SrHfO2F2 (R3m) by HSE06@PBE → theoretical VBM–CBM gap 6.5 eV
η-carbide-type Zr4Pd2O, H(i)× center, 28-atom host supercell by GGA-PBEsol → max. displacement of host atoms 0.048 Å
WO2, (110) surface slab, slab thickness of about 10 Å by DFT-LDA → D(E) averaged from about 0.2 eV below to about 0.2 eV above EF 0.341 states/eV per atom
Hf2NbTi2C5 (R3m), B substituting for C (site 2 of 5), 20% B by GGA-PBE → cell parameter a 3.186 Å, unit-cell edge length c 39.59 Å, average distance from the impurity site to the 6 nearest atoms 2.336 Å, relative change in mean atomic volume 2.226 %
Ta3NbP4 (C2) by GGA-PBEsol → average distance between Nb and its 6 nearest neighbours 2.520 Å, average distance between Ta and its 6 nearest neighbours 2.520 Å
WTe2, Ta substituting for W in a sheet, 25% Ta by optB86b-vdW → electron work function 4.8 eV
TaWMo3P5 (P3m1) by GGA-PBE → D(E) averaged from about 0.4 eV below to about 0.4 eV above EF 0.392 states/eV per atom
Li3Ag3Cl5Br (P3m1) by HSE06@PBE → theoretical largest energy gap near the Fermi level 2.859 eV, theoretical gap between the highest occupied and lowest unoccupied levels 2.859 eV
ZrMoN2 (P-6m2), C(i)× center, 32-atom host supercell by DFT-LDA → D(E) averaged from about 0.4 eV below to about 0.4 eV above EF 0.431 states/eV per atom
HfZrBr8 (P2), neutral Br vacancy (site 2 of 4), 30-atom cell by HSE06@PBE → theoretical largest energy gap near the Fermi level 2.453 eV, theoretical gap between the highest occupied and lowest unoccupied levels 1.479 eV, M_tot per cell 1 Bohr magnetons, largest on-site spin moment 0.388 Bohr magnetons
anhydrite (CaSO4) (Cmcm), (100) surface, 7.0 Å film by HSE06@PBE → theoretical Eg^dir 7.546 eV
CoAl (C2/m) by GGA-PBE → min. internuclear distance 2.404 Å
ZB GaAs, (110) facet, 12.2 Å thick film by bond-order (force field) → surface energy σ 1.1 J/m2 [experimental value: surface energy 0.87 J/m² ((110) face, fracture energy, fracture experiments)]
FeB-type TiSi (Pnma), (100) surface, 6.5 Å film by PW91 (remark: doubtful) → D(E) averaged from about 0.2 eV below to about 0.2 eV above EF 0.571 states/eV per atom
BaSrTi2O6 (I4mm) by rigid-ion Morse (force field) (remark: doubtful: the cell and its end members may not have kept one structure) → ΔE_mix vs. P4mm BaTiO3 and P4mm SrTiO3 5.881 meV/atom
rock-salt LaSe (Fm-3m), S substituting for Se, 1 in 16 by GGA-PBE → ΔE_sub -0.3 eV
w-BN (P63mc), (10-10) facet, 6.6 Å thick film by DFT-LDA → ionisation energy 6.0 eV
SnSiGe2 (I-42d), Sb(Ge) center, 1 out of 16 by GGA-PBEsol (remark: doubtful: it includes the strain energy of another functional's geometry) → ΔE_sub 0.7 eV
InSbSTe2 (R3m) by WC (remark: doubtful: the gap is so narrow that the bands may be crossed or inverted) → theoretical Eg^dir 0.892 eV
AlGa3P4 (P-43m) by GGA-PBEsol → density 3.702 g/cm^3, average distance from each atom to its closest neighbor 2.358 Å, cell parameter a 5.446 Å, average distance between Al and its 4 nearest neighbours 2.361 Å, average distance between Ga and its 4 nearest neighbours 2.357 Å
W2Se3S (Cm) by PBE+D3(BJ) → cell parameter a 11.26 Å, cell length b 6.499 Å, unit-cell edge length c 7.344 Å, lattice angle β of the conventional cell 120.4 deg
FeB (Pnma), (001) surface, 7.9 Å film by SevenNet-0 (machine-learned potential) → surface energy σ 2.4 J/m2
NiCu (P-6m2), (11-20) facet, 6.2 Å thick film by GGA-PBEsol → average distance from each atom to its closest neighbor 2.379 Å, geometric slab thickness excluding atomic radii 4.891 Å, min. internuclear distance 2.313 Å
YCuCoP2 (I-4m2) by GGA-PBE → volume 14 Å³ per atom
Ge-I by GFN1-xTB (tight binding) → volume 24 Å³ per atom [experimental value: volume 22.63 Å³/atom (diffraction)]
NiTeSe (P3m1), (11-20) facet, 5.6 Å thick film by GGA-PBEsol → electron work function 4.9 eV
HfZrN2 (P4/mmm), (110) facet, 9.0 Å thick film by PW91 → D(E) averaged from about 0.2 eV below to about 0.2 eV above EF 0.416 states/eV per atom
HfZr2TiO8 (I-4), Zr(i)× center, 24-atom host supercell by HSE → theoretical largest energy gap near the Fermi level 2.942 eV, theoretical gap between the highest occupied and lowest unoccupied levels 0.647 eV
NbW3 (Cmmm) by GGA-PBEsol → volume 16 Å³ per atom
Nb2O5 (Pmmn), (010) facet, 6.4 Å thick film by PW91 → electron affinity 4.2 eV [experimental value: Nb2O5 (phase not stated): electron affinity 4.25 eV]
GaAl4P4As (Cm) by GGA-PBE → B0 78 GPa
LiAgS (P42/mmc) by PET-OMAD-S (machine-learned potential) → highest Gamma-point phonon wavenumber of the calculated cell 369.1 1/cm